Computed values

compound, space group, case, lab value, theory, remark, result
WNbTa₂C₄, P3m1, "Bi atom occupying a Ta lattice site (Bi(Ta)) (site 2 of 2), 1 in 8", -, GGA-PBEsol, -, substitution energy 7.80 eV
K, -, "(0001) film, about 8 Å thick, with Na for the outermost K", -, GGA-PBE, -, density of states within about 0.2 eV of the Fermi level 0.811 states/eV per atom
Mo₂WTa₂ (100) surface, C2/m, 19.6 Å film, -, EAM (force field), -, surface energy 2.38 J/m2
fluorite-type CoSi2, Fm-3m, "(111) surface, 15.5 Å film", -, GGA-PBEsol, -, density of states within about 0.2 eV of the Fermi level 0.482 states/eV per atom
PbK₃, Pm3̄m, -, -, MACE-MPA-0 (machine-learned potential), -, volume 47.6 Å³/atom
NiRbCl₃, P6₃/mmc, "Cr atom occupying a Ni lattice site (Cr(Ni)), 1 in 6", -, HSE, -, calculated widest gap near the Fermi level 1.956 eV; calculated gap between filled and empty levels 0.660 eV; net spin moment of the cell 14 μB; largest spin moment on one atom 3.591 μB
GaAl3As3Sb, R3m, -, -, GGA-PBE, -, calculated widest gap near the Fermi level 0.695 eV; calculated gap between filled and empty levels 0.695 eV
hexagonal Ta₅Si₃, P6₃/mcm, "neutral vacancy on the Ta sublattice (V(Ta)) (8-fold site), 32-atom cell", -, r²SCAN, -, mean outward shift of the defect site's first shell of neighbours -0.093 Å; largest shift of a host atom 0.114 Å
NiFeS₂, -, sheet, -, r²SCAN, -, net moment 0.77 μB/atom
ordered Hf₀.₇₅Ti₀.₂₅N, Pm3̄m, "neutral vacancy on the Ti sublattice (V(Ti)), 32-atom cell", -, r²SCAN, -, density of states within about 0.4 eV of the Fermi level 0.340 states/eV per atom
SrCsCl₃, Cmcm, -, -, GGA-PBEsol, without LO-TO splitting, top optical phonon 225 cm-1
low quartz (SiO₂), -, "(0001)-oriented surface, 12.7 Å film", SiO2 (phase not stated): electron affinity = 0.9 eV, HSE06@PBE, -, electron affinity 4.03 eV
Mo₃S₄Se₂, Cm, "sheet, 1 layer", -, PBE+D3(BJ), doubtful, ionization energy 5.42 eV
NaFeO2, C2/m, "Ag substituting for Na, 1 in 8", -, GGA-PBEsol, -, lattice constant a 5.322 Å; lattice constant b 2.980 Å; lattice constant c 5.619 Å; mean distance from the doped site to its 6 nearest neighbours 2.411 Å; change in volume per atom 0.457 %
Ti2GeSi3, C2, "(100) surface, 8.4 Å film", -, GGA-PBEsol, -, mean distance to the nearest neighbour 2.539 Å; distance between the film's outermost nuclei 6.472 Å; shortest distance between two atoms 2.493 Å
cristobalite-type BPO₄, -, "Cd atom occupying a B lattice site (Cd(B)), 1 in 5", -, GGA-PBE, -, substitution energy 5.40 eV
Ga₃Pt₂ (0001) surface, P3̄m1, 15.8 Å film, -, PET-OMAD-S (machine-learned potential), -, surface energy 1.13 J/m2
PbFCl-type BaFI (100) surface, -, 9.2 Å film, -, GGA-PBEsol, -, ionization energy 5.22 eV
ordered TiSi₀.₅Ge₀.₅, C2/m, "Sb atom occupying a Si lattice site (Sb(Si)), 1 in 7", -, DFT-LDA, -, density of states within about 0.4 eV of the Fermi level 0.684 states/eV per atom
wurtzite BP, P63mc, -, BP (F-43m): volume = 11.77 Å³/atom (diffraction), GFN1-xTB (tight binding), -, volume 12.0 Å³/atom
ordered In₀.₂Ga₀.₈P, R3m, -, -, MACE-MPA-0 (machine-learned potential), -, volume 22.0 Å³/atom
MoTiN₂, P3̄m1, -, -, GGA-PBEsol, without LO-TO splitting, top optical phonon 622 cm-1
B1 ScN (001) surface, -, 4.5 Å film, bulk ScN (Fm-3m): band gap = 0.9 eV, HSE06+D3(BJ), -, calculated band gap 1.54 eV
antifluorite Ir₂P (111) surface, -, 16.1 Å film, -, GGA-PBE, -, surface energy 1.83 J/m2
IrCoSi4, P4/mmm, "(101) surface, 12.8 Å film", -, r²SCAN, -, surface energy 1.24 J/m2
Cu, -, "(0001) film, about 8 Å thick, with Ru for the outermost Cu", -, GGA-PBEsol, -, density of states within about 0.2 eV of the Fermi level 1.376 states/eV per atom
CrNbO4, I-4m2, "(100) surface, 7.7 Å film", -, HSE, -, net moment 0.50 μB/atom
Ga3NAs2, P3m1, "(11-20) surface, 3.7 Å film", -, GGA-PBE, doubtful: it includes the strain energy of another functional's geometry, surface energy 0.15 J/m2
ordered Sn₀.₂₅Si₀.₇₅ (112̄0) surface, P3m1, "8.0 Å film, hydrogen-capped", -, HSEsol, -, calculated smallest direct gap 2.497 eV
vacancy-ordered double perovskite PbCs₂Cl₆ (111) surface, Fm3̄m, 12.5 Å film, -, GGA-PBE, -, calculated smallest direct gap 1.530 eV
TiHfSnSr₃O₉, Amm2, -, -, GGA-PBE, -, volume 13.5 Å³/atom
TiPtSi, Pnma, "(010) surface, 3.8 Å film", -, r²SCAN, -, work function 4.51 eV